Simulation summary

orthorhombic Fe1 Nb1 Ti1 [Imma] by MACE-MPA-0 (machine-learned potential) (remark: doubtful: it relaxed to a cell whose proportions differ from the given one's by over 8%) => lowest optical-branch frequency at the BZ center (negative for an imaginary mode) 70.75 1/cm
pyrite-type RuTe₂, at 1 GPa by LAK => cell volume per atom 23.3 A^3/atom; vs experimental value: RuTe2 (Pa-3) at ambient pressure: volume = 21.75 Å³/atom (diffraction)